HSE run on Li5NaTe2F2 [I4/mmm, #139] finished: atomic volume = 15.7 A^3/atom
WC run on SrNiCu2 [R-3m] finished: atomic volume = 18.6 A^3/atom
r²SCAN+rVV10 run on GaAlAuRh2MnTi2 [I2_12_12_1, #24] finished: atomic volume = 14.0 A^3/atom
r²SCAN+D4 run on GaLiSi2O6 clinopyroxene [C2/c, #15] finished: atomic volume = 10.1 A^3/atom; vs expt.: volume = 10.12 Å³/atom (303 K, diffraction)
rev-vdW-DF2 run on Ge2ZrSnS2Se6 [P1] finished: atomic volume = 24.4 A^3/atom
SG4 run on Ga4As2PBi [P-42m, #111] finished: atomic volume = 23.9 A^3/atom
TM run on ZrAg3LiSe4 [P-43m, #215] finished: atomic volume = 25.2 A^3/atom
rev-vdW-DF2 run on TaS3 [P21/m] finished: atomic volume = 18.6 A^3/atom; vs expt.: TaS3 (C2/m): volume = 19.46 Å³/atom (293 K, diffraction)
CHGNet 0.3.0 (machine-learned potential) run on Mn2SrF6 [C2/m, #12] (remark: not the ground state) finished: atomic volume = 16.5 A^3/atom
HSE06+D3 run on Mo2S2SeTe [C2/m, #12] finished: atomic volume = 20.2 A^3/atom
SG4 run on Sr3PdAl3Ge2 [P-62m] finished: atomic volume = 22.4 A^3/atom
r²SCAN+D3(BJ)-ATM run on RuTiSrBaO6 [F-43m, #216] finished: atomic volume = 12.3 A^3/atom
LDA run on Al3Ti [Fmmm, #69] finished: atomic volume = 15.1 A^3/atom
GGA-PBEsol run on Ca4Cu3AgCo2O4S4 [C222] finished: atomic volume = 14.1 A^3/atom
HSE run on Sc4AsTeSe3 [Cm] finished: atomic volume = 23.3 A^3/atom
r²SCAN+SOC run on CaSrNF [R3m, #160] finished: atomic volume = 17.0 A^3/atom
SevenNet-l3i5 (machine-learned potential) run on AlAg4 [I4/m, #87] finished: atomic volume = 17.4 A^3/atom
WC run on Sr4NaB3N6 [Im-3m, #229] finished: atomic volume = 15.1 A^3/atom; vs expt.: volume = 15.48 Å³/atom (diffraction)
GGA-PBEsol run on MgGeO3 ilmenite finished: atomic volume = 9.8 A^3/atom; vs expt.: volume = 9.67 Å³/atom (diffraction)
r²SCAN run on Cu4AgNiCo6 [Cm, #8] finished: atomic volume = 11.6 A^3/atom
PET-OMat-S (machine-learned potential) run on Al3Ni2Ru4Ti2Si [I4mm, #107] finished: atomic volume = 13.4 A^3/atom
r²SCAN run on BaCoS2O8 [C2/m] finished: atomic volume = 13.8 A^3/atom
r²SCAN run on W2NbTa [Fm-3m, #225] finished: atomic volume = 16.8 A^3/atom
GGA-PBEsol run on MgCaGe [Pnma, #62] finished: atomic volume = 22.7 A^3/atom